crystal	symmetry	system	lab value	functional	result
Mg2TiNbIr2Zn2	P-4m2	-	-	r²SCAN	single-crystal elastic constant C33 197.3 GPa; single-crystal elastic constant C44 83.25 GPa; Voigt-Reuss-Hill Poisson ratio ν_VRH 0.343; polycrystalline longitudinal elastic wave velocity vl 4.911 km/s; polycrystalline shear wave velocity 2.403 km/s; Debye temperature (elastic) 323.2 K
CdS	P6_3mc	P63mc before relaxation	CdS (F-43m): volume 24.81 Å³/atom (diffraction)	SevenNet-l3i5 (machine-learned potential)	mean atomic volume 26 Å³/atom
Rh3Pt4	Immm	-	-	PBEsol	mean atomic volume 14 Å³/atom
CdCN2	R-3m	-2.4% biaxial strain in the (0001) plane, other dimensions held	-	PBEsol	strain energy 9.552 meV/atom; mean in-plane stress (negative in compression) -4.891 GPa